First-principles data

Formula	Space group	Case	Method	Remark	Result	experimental value
thallium monofluoride-I	-	free-standing 2D crystal, 2 layers	rev-vdW-DF2	doubtful	m_h* (harmonic average over directions) 1.183 m₀	-
HfCoSi	F-43m	(110) surface, 10.2 Å film	r2SCAN+rVV10	-	computed E_gap 0.0 eV	-
ZrLi	P4/nmm	(1 0 0)-oriented surface, 7.5 Å film	PBE	doubtful: it includes the strain energy of another functional's geometry	surface formation energy 1.2 J/m2	-
Si4Ge3C	P-43m	-	PET-MAD-S 1.6 (machine-learned potential)	-	highest phonon frequency at q = 0 for the cell used in the calculation 584.1 cm^-1; mixing enthalpy with respect to F-43m SiC and F-43m SiGe 264.3 meV atom⁻¹	-
Co3Pd4	C2/m	(1 0 0)-oriented surface, 15.7 Å film	LDA	-	computed E_gap 0.0 eV	-
α-PbO2-type germanium(IV) oxide	Pbcn	(0 0 1)-oriented surface, 7.2 Å film	PBE	-	computed E_g (direct) 1.988 eV	bulk GeO2 (rutile, P42/mnm): band gap = 4.68 eV
ordered In0.5Ga0.5P0.5As0.5	P3m1	-	HSE03	-	computed largest energy gap near the Fermi level 1.056 eV; computed energy gap between occupied and unoccupied states 1.056 eV	-
Pd4Se	P-421c	-	PBEsol	-	mean atomic volume 15 Å³/atom	-
BiSb3Te4Se2	-	Vac_Sb (q = 0) (next to 3 Se and 3 Te) in a sheet, 20-atom cell	HSEsol	doubtful	net spin magnetization integrated over the cell 0.498 μB; largest on-site spin moment 0.049 μB	-
altaite (lead monotelluride)	-	-	PBE	-	unit-cell edge length a 6.568 Å; D_calc 7.847 g cm⁻³; mean nearest-neighbour (NN) spacing 3.284 Å; smallest interatomic separation 3.284 Å	a = 6.46 Å (cubic, 298 K), density = 8.16 g/cm³ (altaite, 293 K)
ordered NaLiTe0.5Se0.5	R3m	(11-20)-oriented surface, 11.8 Å film	r2SCAN+D3(BJ)	-	ionization potential 4.8 eV	-
lanthanum oxide iodide	P4/nmm	-	PBE+D3(BJ)	-	mean atomic volume 26 Å³/atom	volume = 26.12 Å³/atom (diffraction)
InGaO3	R32	-	r2SCAN+D3(BJ)	-	mean atomic volume 11 Å³/atom	InGaO3 (P63/mmc): volume = 11.42 Å³/atom (diffraction)
ordered Hg0.5Zn0.5Te	P3m1	(11-20)-oriented surface, 4.4 Å film	PBEsol	-	mean nearest-neighbour (NN) spacing 2.605 Å; film thickness (nucleus to nucleus) 2.910 Å; smallest interatomic separation 2.559 Å	-
Ti2STe2Se	-	sheet	LAK	-	work function φ 4.8 eV	-
NbSiC2	R3m	neutral Nb vacancy, 28-atom cell	PBE	doubtful	electronic DOS in a window of about ±0.4 eV centered on the Fermi energy 0.270 states/eV per atom	-
Ta2NbC3	P-3m1	W_Nb, 1 in 4	LDA	-	electronic DOS in a window of about ±0.4 eV centered on the Fermi energy 0.325 states/eV per atom	-
ordered Ga0.8Al0.2As	Cm	Vac_Ga (q = 0) (site 1 of 4), 30-atom cell, from the pure elements	MACE-MPA-0 (machine-learned potential)	-	E_f 2.4 eV	-
CrB-type strontium monosilicide	Cmcm	-	PBE	-	mean atomic volume 28 Å³/atom	volume = 27.64 Å³/atom (diffraction)
ordered Al0.75In0.25	I4/mmm	(1 0 0)-oriented surface, 10.5 Å film	PET-OMat-S (machine-learned potential)	-	surface formation energy 0.6 J/m2	-
Nb2WCN2	Amm2	-	PBEsol	-	electronic DOS in a window of about ±0.2 eV centered on the Fermi energy 0.124 states/eV per atom	-
ordered Hf0.25Zr0.75O2	I-42m	-	PBE	-	computed largest energy gap near the Fermi level 4.133 eV; computed energy gap between occupied and unoccupied states 4.133 eV	-
ordered Al0.25In0.75N	P3m1	-	MACE-MPA-0 (machine-learned potential)	-	mean atomic volume 15 Å³/atom	-
A15 Mo3Os	Pm-3n	neutral Mo vacancy, 32-atom cell, Os-rich	PBEsol	-	E_f 2.6 eV	-
FeNiSi2	Pmn21	-	MACE-MPA-0 (machine-learned potential)	-	lowest zone-centre optic mode frequency (negative when imaginary) 142.6 cm^-1	-
BaCaZnN2	Cmcm	-	PBE	-	ΔH_f -0.5 eV per atom	-
SnGe3	P3m1	Sb substituting for Ge (next to 4 Ge), 1 in 27	PET-OMAD-S (machine-learned potential)	-	energy of substitution 0.3 eV	-
Mg5AlIn	C2/m	-	PBE	-	mean atomic volume 22 Å³/atom	-
TiTaC2	R-3m	(11-20)-oriented surface, 7.7 Å film	PBE	-	work function φ 4.0 eV	-
ordered InTe0.5S0.5	-	free-standing 2D crystal	PBEsol	doubtful	ionization potential 5.5 eV	-
TaV4	-	(110) slab, about 8 Å thick ({321} on the underlying cubic axes)	PBE	-	work function φ 4.2 eV	-
ZrTiNbN3	Imm2	(0 1 0)-oriented surface, 4.4 Å film	PBE	-	surface formation energy 1.2 J/m2	-